Computed values

Q: What does MACE-MPA-0 (machine-learned potential) give for ScInO$_3$ (space group R-3) (remark: without LO-TO splitting)?
A: The highest phonon wavenumber at q = 0 (without LO–TO splitting) is 583 cm^-1.

Q: What does DFT (PBE) give for WMo$_3$N$_4$ (space group Cmce) (remark: doubtful: the cells may differ in a second way, such as a distortion that only some of them made, so their differences needn't come from the stated change)?
A: The density of states N(E) averaged over approximately E$_F$ ± 0.4 eV is 0.471 states/eV per atom and the relative energy vs. P63mc ordering is 10.17 meV atom⁻¹.

Q: What does AM05 give for hexagonal cadmium selenide?
A: The volume is 29.0 Å^3/atom.
Measurements on it find a volume of 28.05 Å³/atom (diffraction).

Q: What does HSE06@PBE give for high quartz (silica) (-1.2% uniaxial strain along [1-100])?
A: The theoretical smallest direct gap is 7.617 eV.
Experimentally, unstrained SiO2 (P42/mnm) has an optical gap of 8.75 eV (single crystal, 290 K, optical absorption threshold).

Task: estimate the HSE06@PBE result for rutile-type zirconia (-0.5% biaxial strain in the (001) plane).
Answer: theoretical band-gap energy 5.63 eV
In the lab, unstrained ZrO2 (P21/c) shows a band gap of 5.5 eV.

Task: estimate the PET-OMAD-S (machine-learned potential) result for TaTi$_3$Si$_4$ (space group Pm).
Answer: enthalpy of formation -0.79 eV atom⁻¹

Task: estimate the SevenNet-0 (machine-learned potential) result for GaB$_3$As$_2$Sb$_2$ (space group P3m1).
Answer: lowest zone-center optical phonon frequency (negative if imaginary) 41.67 cm^-1

Task: estimate the SevenNet-0 (machine-learned potential) result for alpha-CsCl (space group Pm-3m).
Answer: volume 37.3 Å^3/atom
As measured, it has a volume of 34.84 Å³/atom (diffraction).

Q: What does optB86b-vdW give for hcp Pd (space group P63/mmc)?
A: The incompressibility is 186 GPa.
When Pd (fcc, Fm-3m) is measured, the bulk modulus is 190.9 GPa.

Q: What does r2SCAN meta-GGA give for TiTaWN$_3$ (space group Pm) (at 1.5 GPa)?
A: The density of states N(E) averaged over approximately E$_F$ ± 0.4 eV is 0.177 states/eV per atom.

Q: What does LAK give for Cs6OCl4 (space group R-3c) (+2% biaxial strain in the (0001) plane)?
A: The theoretical band-gap energy is 1.91 eV.

Q: What does DFT (PBE) give for rhombohedral BiFeO3 (space group R3c) (+3.6% biaxial strain in the (0001) plane, other dimensions held)?
A: The max. atomic spin moment m$_s$ is 3.698 μ_B.
Experimentally, unstrained BiFeO3 (R3c) has an ordered moment of 3.8 μB (for Fe, approximate).

Task: estimate the DFT (PBEsol) result for Sn$_3$SiGe$_4$ (space group Cm) (-0.75% uniaxial strain along [010]).
Answer: density of states N(E) averaged over approximately E$_F$ ± 0.2 eV 0.118 states/eV per atom, energy relative to the unstrained structure 0.391 meV atom⁻¹ and σ (uniaxial, tension positive) -0.531 GPa

Task: estimate the PBE+D3(BJ) result for BiAlO$_3$ (space group R3m).
Answer: enthalpy of formation -1.51 eV atom⁻¹

Task: estimate the DFT (PBE) result for wurtzite magnesium telluride.
Answer: volume 34.4 Å^3/atom
When it is measured, the volume is 32.42 Å³/atom (diffraction).

Task: estimate the PET-MAD-S 1.6+D3(BJ) (machine-learned potential) result for Cu2Ga2S3Se (space group C2).
Answer: volume 19.1 Å^3/atom